PET-OMat-S (machine-learned potential) run on InLa₃Mg₂ in Cmmm, orthorhombic finished: Hill-averaged shear modulus GH = 16.42 GPa, E_Hill = 42.77 GPa, νH = 0.302, polycrystalline longitudinal sound velocity = 3.351 km s⁻¹, speed of sound (shear waves, polycrystal) = 1.784 km s⁻¹, Debye temperature from elastic wave velocities = 188.7 K
DFT-HSE06 run on IrMg₃Sc₄ in P4/mmm, tetragonal finished: calculated E_gap = 0.00 eV
DFT-r2SCAN run on AuI₂Na₃ in I4/mmm, tetragonal finished: atomic volume = 31.5 A^3/atom
DFT-PBEsol run on 2H delafossite AgAlO₂, uniaxial [0001] strain of +3% (remark: without LO-TO splitting) finished: highest phonon wavenumber at q = 0 (without LO–TO splitting) = 758 cm-1; vs measured: unstrained AgAlO2 (3-layer polytype, R-3m): highest zone-centre phonon 711 cm⁻¹ (powder, Raman)
DFT-r2SCAN run on FrScS2 in P63/mmc (remark: without LO-TO splitting) finished: highest phonon wavenumber at q = 0 (without LO–TO splitting) = 356 cm-1
AM05 run on α-AlAsO₄ finished: mean high-frequency relative permittivity = 2.659, orientationally averaged refractive index in the long-wavelength limit = 1.631, optical anisotropy Δn (ne − no) = 0.015; vs measured: refractive index 1.596 (trigonal, at 589.6 nm)
DFT-PBEsol run on MoNi₃ in Pm3̄n, cubic finished: B0 = 253 GPa
DD-r²SCANH run on Br₄InKTl₂ in P2/m, monoclinic finished: calculated minimum direct band gap = 3.281 eV
DFT-HSE06 run on Nb₂Ru in Fmmm, orthorhombic finished: calculated E_gap = 0.00 eV
DFT (LDA) run on Sr2CoAuP in P4/mmm finished: enthalpy of formation = -0.43 eV/atom
DFT-HSE06 run on C₄HfSi₂W in P3m1, trigonal (remark: without LO-TO splitting) finished: highest phonon wavenumber at q = 0 (without LO–TO splitting) = 779 cm-1
DFT-r2SCAN run on CoRuAg in I4mm finished: enthalpy of formation = 0.40 eV/atom
HISS run on AgAuIn₂Pd in P3m1, trigonal, lattice parameters set to NiAuAgIn₂ values finished: calculated E_gap = 0.00 eV
SevenNet-0 (machine-learned potential) run on Zr3NbGa2N2 in P3m1 finished: lowest q = 0 optical phonon frequency ν_opt (minus sign if imaginary) = 54.45 cm-1
AM05 run on ZrCoZnIn in F-43m finished: electronic density of states near the Fermi level (within about 0.4 eV) = 0.541 states/eV per atom
PBEsol+SOC run on Cs2Pd2CoS4 in Fmmm finished: magnetic moment = 0.11 Bohr magnetons per atom
DFT (LDA) run on BrCl₂Cs in P6₃/mmc, hexagonal finished: atomic volume = 45.8 A^3/atom
r²SCAN+SOC run on Al₄InSb₅ in Imm2, orthorhombic finished: hole eff. mass (directional harmonic avg.) = 0.172 m0
HISS run on Hg₅PbSe₂Te₄ in Cm, monoclinic, pressurized to 2 GPa finished: atomic volume = 32.8 A^3/atom
DFT-HSE06 run on CuAu-ordered GaInSb₂ in P4̄m2, tetragonal, (1,1) superlattice finished: calculated E_gap = 0.32 eV; vs measured: Ga0.5In0.5Sb (alloy, F-43m): band gap 0.34 eV
DFT-r2SCAN run on AlLa₃O in Pm3̄m, cubic, +3.38% [110]/[001] shear strain finished: electronic density of states near the Fermi level (within about 0.2 eV) = 0.565 states/eV per atom, direction-averaged Drude plasma frequency = 3.881 eV, directionally averaged resistivity–mean free path product = 18.21 10⁻¹⁶ Ω m², strain energy = 3.357 meV atom⁻¹, shear stress σs = 1.242 GPa
MS1 run on Br₃FK₂V in Immm, orthorhombic, lattice parameters set to K₂VCl₃F values finished: magnetic moment = 0.43 Bohr magnetons per atom
DFT-HSE06 run on K4Cu4SeS3 in Imm2, +2.4% biaxial strain in the (010) plane, other dimensions held finished: lowest q = 0 optical phonon frequency ν_opt (minus sign if imaginary) = 54.40 cm-1
PET-OMAD-S (machine-learned potential) run on Al₂GaLu₂N₅ in R3̄m, rhombohedral, uniaxial [11̄00] strain of -1.2% finished: atomic volume = 10.2 A^3/atom
vdW-DF3-opt1 run on FIrS in R3m, rhombohedral finished: atomic volume = 15.8 A^3/atom
WC run on Cu₂GaNi₃ in P2/m, monoclinic finished: electronic density of states near the Fermi level (within about 0.4 eV) = 0.717 states/eV per atom
SevenNet-0 (machine-learned potential) run on NNaO₃ in R32, rhombohedral finished: enthalpy of formation = -0.98 eV/atom; vs measured: NNaO3 (R-3c): formation enthalpy -470 kJ/mol, or -0.97 eV per atom (at 298 K, from a table of selected values)
DFT-HSE06 run on LaYOs4 in F-43m finished: calculated E_gap = 0.00 eV
DFT-PBEsol run on BrCl₃KPdTl in Pm, monoclinic finished: effective mass of electrons = 0.87 m0
DFT (LDA) run on HO₃ScSr₂ in I4mm, tetragonal (remark: doubtful: it includes the strain energy of another functional's geometry) finished: enthalpy of formation = -2.91 eV/atom
DFT-PBEsol run on CdLi₂Se₂SnTe₂ in Fmm2, orthorhombic (remark: doubtful) finished: low-frequency dielectric constant = 10.4
DFT-HSE06 run on AsIn₃S₂ in Immm, orthorhombic (remark: without LO-TO splitting) finished: highest phonon wavenumber at q = 0 (without LO–TO splitting) = 206 cm-1